DFT results

With r²SCAN+rVV10, we obtain for CrCl3 (R-3c) a total magnetic moment per atom of 0.75 μ_B/atom. Measurements on CrCl3 (R-3) find a saturation moment per atom of 0.72 μB (in a saturating field, magnetometry).

Calculations on Rb2GeBr6 (Fm-3m) with PBE yield an average volume per atom of 35.0 Å³/atom.

With r2SCAN, we obtain for HfNbCr4 (F-43m) a bulk modulus K of 223 GPa.

With PBEsol, we obtain for ZrO2 (C2/m) an E_f of -3.43 eV per atom. In experiments on ZrO2 (monoclinic, P21/c), the formation enthalpy is -1100.6 kJ/mol (298 K).

Calculations on TiRuSi (Ima2) with r2SCAN yield an E_f of -0.92 eV per atom.

Calculations on AuUTe2 (P3m1) with PBE yield a ρ_calc of 8.94 g/cm³, an energy above the lowest-energy combination of other phases of 156 meV atom⁻¹, an E_coh of 3.89 eV per atom and a total DOS at the Fermi energy of 0.32 per eV per atom.

With r2SCAN, we obtain for KCr2O2N (R-3m) an E_f of -1.67 eV per atom.

With PBEsol, harmonic, we obtain for La3LuO4Br4 (P4mm) a minimum PBEsol ω_opt at Γ (< 0 if imaginary) of 42 cm^-1, a highest Γ-point phonon frequency without LO-TO splitting (PBEsol) of 551 cm^-1, a lowest cell-doubling zone-boundary phonon frequency from PBEsol (imaginary frequencies given as negative) of 17 cm^-1, a most negative imaginary-mode wavenumber calculated with the PBEsol functional (0 if none) of 0 cm^-1, a maximum phonon frequency (PBEsol) of 554 cm^-1 and an average phonon frequency (PBEsol) of 208 cm^-1.

Calculations on HgSO4 (Pmn2_1) with r²SCANh yield a total magnetic moment per atom of 0.00 μ_B/atom.

Calculations on SbOF (Pca2_1) with r2SCAN yield an E_f of -1.88 eV per atom.

With r²SCAN+D4, we obtain for Bi2GeTe4 (R-3m) an E_f of -0.19 eV per atom. Experimentally, Bi2GeTe4 (R-3m) has a formation enthalpy of -114 kJ/mol.

With HSE06, we obtain for Al3B2P5O20 (P1) a calculated band gap Eg of 8.18 eV.

Calculations on CaSc2ThO6 (Pmn2_1) with r2SCAN yield an E_f of -3.79 eV per atom.

Calculations on Ce2Co3Si (R-3m) with PBE yield a modulus of rigidity (G) of 24 GPa and a modulus of elasticity of 67 GPa.

With G0W0 with the Bethe-Salpeter equation (from r²SCAN), we obtain for Cs3PO3S (P2_1/m) (remark: estimated for the indirect exciton, with the direct one at 4.77 eV) a calculated G0W0+BSE optical gap of 4.68 eV.

Calculations on ζ-Ta4C3 (R-3m) with r2SCAN yield a bulk modulus K of 303 GPa.

With HSE06, we obtain for KMgPO4 (I-4) an E_f of -2.58 eV per atom.

With r2SCAN, we obtain for UPtAs (P6_3mc) a largest local moment of 2.58 μ_B, a magnetization of 0.55 T, a magnitude of the spin polarisation of the Fermi-level density of states of 81 % and an energy of the lowest non-ferromagnetic order relative to the ferromagnetic state of 5 meV per magnetic atom.

With r2SCAN, we obtain for KNiP3O9 (R3) a calculated smallest direct gap of 3.45 eV.

With r2SCAN, we obtain for YPtZn2 (Cmcm) an average volume per atom of 18.2 Å³/atom.

Calculations on trirutile-type MnSb2O6 with r²SCANh yield an E_f of -1.71 eV per atom.

With r2SCAN, we obtain for Ca2(BF4)3Cl (C222_1) an average volume per atom of 14.9 Å³/atom.

With r²SCAN+rVV10, we obtain for Os3Si4As3 (Im-3m) a total magnetic moment per atom of 0.00 μ_B/atom.

With r2SCAN, we obtain for CePtSb (P63mc) a total magnetic moment per atom of 0.34 μ_B/atom.